First-principles data

Within r²SCAN, TiUNa2O6 (space group No. 14) is found to have a G-modulus of 72.4 GPa and an elastic modulus (E) of 179 GPa.
Within GGA-PBE, Be5P4N10 (space group P-4) is found to have a G-modulus of 165.8 GPa and an elastic modulus (E) of 393 GPa.
Within r²SCAN, Ir3OsGd2 (space group No. 166) is found to have a G-modulus of 77 GPa and an elastic modulus (E) of 205 GPa.
PdMg4O5 (space group No. 12) was studied in GGA-PBE, where its G-modulus equals 95 GPa and its elastic modulus (E) equals 234 GPa.
BiRhSb (space group No. 14) was studied in r²SCAN, where its G-modulus equals 55 GPa and its elastic modulus (E) equals 140 GPa.
Within r²SCAN, PbCa2S3 (space group No. 71) is found to have a G-modulus of 37 GPa and an elastic modulus (E) of 92 GPa.
Within r²SCAN, NiLaAsO6 (space group No. 149) is found to have a G-modulus of 67 GPa and an elastic modulus (E) of 178 GPa.
Experiment gives CaLa2S4 (cubic Th3P4 type, I-43d) a Young's modulus of 96 GPa (ceramic). Within GGA-PBE, calcium lanthanum sulfide (space group No. 122) is found to have a G-modulus of 33.4 GPa and an elastic modulus (E) of 85 GPa.
geikielite (magnesium titanate) was studied in r²SCAN, where its G-modulus equals 95 GPa and its elastic modulus (E) equals 242 GPa.
Within r²SCAN, Pt2LaSi2 (space group No. 139) is found to have a G-modulus of 42 GPa and an elastic modulus (E) of 113 GPa.
CuHf (space group No. 221) was studied in GGA-PBE, where its G-modulus equals 34 GPa and its elastic modulus (E) equals 93 GPa.
Within r2SCAN+rVV10, Ba2Li2OTe2 (space group No. 139) is found to have a G-modulus of 20 GPa and an elastic modulus (E) of 50 GPa.
Within r²SCAN, Th4Lu4La3 (space group No. 139) is found to have a G-modulus of 26.4 GPa and an elastic modulus (E) of 65.2 GPa.
Within GGA-PBE, beta-zirconium monosilicide is found to have a G-modulus of 92.8 GPa and an elastic modulus (E) of 229 GPa.
L12 Ni3Ge (space group No. 221) was studied in r²SCAN, where its G-modulus equals 99 GPa and its elastic modulus (E) equals 256 GPa.
Experiment gives CrB2 (P6/mmm) a shear modulus of 175 GPa (single crystal, 300 K, rectangular parallelepiped resonance) and a Young's modulus of 540 GPa. Within r²SCAN, CrB2 (space group R-3m) (no spin) is found to have a G-modulus of 255 GPa and an elastic modulus (E) of 596 GPa.
β-Mo8O23 (spin-restricted) was studied in r2SCAN+rVV10, where its G-modulus equals 51.6 GPa and its elastic modulus (E) equals 134 GPa.
Within r²SCAN, AuNaSe (space group No. 63) is found to have a G-modulus of 6.8 GPa and an elastic modulus (E) of 18 GPa.
Rh6ScP4 (space group No. 187) was studied in r²SCAN, where its G-modulus equals 41 GPa and its elastic modulus (E) equals 116 GPa.
Within GGA-PBE, TmIr4B4 (space group P42/nmc) is found to have a G-modulus of 94.9 GPa and an elastic modulus (E) of 254 GPa.
RhPtSi2 (space group P21/m) was studied in r²SCAN, where its G-modulus equals 102 GPa and its elastic modulus (E) equals 261 GPa.
Within GGA-PBE, α-lead dioxide (space group No. 60) is found to have a G-modulus of 39 GPa and an elastic modulus (E) of 104 GPa.
Within GGA-PBE, IrNbGe (space group No. 62) is found to have a G-modulus of 93.1 GPa and an elastic modulus (E) of 245 GPa.
Eu2Ir5P2 (space group R-3m) was studied in r²SCAN, where its G-modulus equals 89 GPa and its elastic modulus (E) equals 229 GPa.
BeEuSi (space group No. 194) was studied in r2SCAN+rVV10, where its G-modulus equals 61.8 GPa and its elastic modulus (E) equals 142 GPa.
Within r²SCAN, MnFeB (space group P4/mbm) (no spin) is found to have a G-modulus of 140 GPa and an elastic modulus (E) of 371 GPa.
A15 IrTi3 (space group No. 223) was studied in GGA-PBE, where its G-modulus equals 8.4 GPa and its elastic modulus (E) equals 25 GPa.
Within r²SCAN, FeKP (space group No. 129) (spin-restricted) is found to have a G-modulus of 12 GPa and an elastic modulus (E) of 31 GPa.
Experiment gives Si (diamond cubic, Fd-3m) a shear modulus of 63.7 GPa (300 K, square root of c44(c11-c12)/2 from single-crystal constants). Experiment gives Si (phase not stated) a Young's modulus of 160 GPa (membrane material). silicon (space group No. 59) was studied in r²SCAN, where its G-modulus equals 56.7 GPa and its elastic modulus (E) equals 140 GPa.
BaCdO2 (space group Pnma) was studied in r2SCAN+rVV10, where its G-modulus equals 42 GPa and its elastic modulus (E) equals 111 GPa.
AlZnSr (space group No. 194) was studied in r²SCAN, where its G-modulus equals 20 GPa and its elastic modulus (E) equals 51 GPa.
ordered ScMg1.5Zn3.5 (space group No. 164) was studied in r²SCAN, where its G-modulus equals 42 GPa and its elastic modulus (E) equals 105 GPa.